1. BaAgAl6 (#123): DFT-PBEsol (remark: without LO-TO splitting) ω_max(Γ) 376 cm-1
2. cubic zinc telluride, uniaxial strain ∥ [001]: -1.2%: revTPSS average volume per atom 27.9 A^3/atom [expt.: unstrained ZnTe (F-43m): volume = 28.08 Å³/atom (diffraction)]
3. Mg6RuIn2 (#189): vdW-DF-cx E_f -0.05 eV/atom
4. ZrTa3Cr8 (P-4m2): PET-OMat-S (machine-learned potential) average volume per atom 14.1 A^3/atom
5. CaLaAl2Si2 (#164): PET-OMAD-S (machine-learned potential) (remark: without LO-TO splitting) ω_max(Γ) 424 cm-1
6. CrCo2Al (#139): DFT (LDA) net magnetic moment μ 0.75 Bohr magnetons per atom [expt.: CrCo2Al (Fm-3m): saturation moment per atom = 0.388 μB (at 4.2 or 5 K)]
7. W2TiMoSe8 (#25), +1.5% shear deformation between [010] and [100]: HSEsol+SOC theoretical band-gap energy 0.00 eV
8. VIr2Zn (#123), (001) biaxial strain, ε = +2%: DFT-PBEsol (remark: without LO-TO splitting) ω_max(Γ) 295 cm-1
9. BaSr2As2 (P-3m1): DFT (LDA) electron effective mass 0.63 m₀
10. VCoGe (#216): PET-OMAD-S (machine-learned potential) average volume per atom 13.5 A^3/atom
11. AlSb3S2Se4 (#8): DFT-HSE06 min. optical phonon freq. at Γ (imag. as negative) -62.70 cm-1
12. wolframite-type ScTaO4 (P2/c), +1.5% biaxial strain in the (010) plane: DFT-HSE06 average volume per atom 11.8 A^3/atom